Simulation summary

We ran MS2 on a sheet of Pt3Se2S4 and found that its CBM depth below vacuum is 4.37 eV. When a 2D sheet of WS2 (space group No. 194) (1 ML) is calculated with r2SCAN meta-GGA, the CBM depth below vacuum is 3.85 eV. Measurements on WS2 (R3m) find an electron affinity of 3.62 eV (film, 1 layer, inverse photoemission with UPS). When a (11-20) film of Ga2AsSb (about 8 Å thick ({110} on the underlying cubic axes), with P for the outermost As) is calculated with r2SCAN meta-GGA, the CBM depth below vacuum is 3.92 eV. When a 2D sheet of HfRe2S3Se3 is calculated with DFT (PBE) (remark: doubtful), the CBM depth below vacuum is 4.65 eV. We ran HSE06@PBE on a 2D sheet of MoSeTe (space group No. 160) (N = 3 layers) (remark: doubtful) and found that its CBM depth below vacuum is 3.10 eV. We ran DFT (PBE) on the (100) Pb4S2SeTe surface (space group No. 12) (14.1 Å slab) and found that its CBM depth below vacuum is 4.11 eV. When a sheet of PbSnO2 (space group I-4m2) (2 layers) is calculated with rVV10, the CBM depth below vacuum is 3.12 eV. We ran PBE+D3(BJ) on a sheet of 1T-PtSe2 (space group P-3m1) (2 layers) and found that its CBM depth below vacuum is 4.57 eV.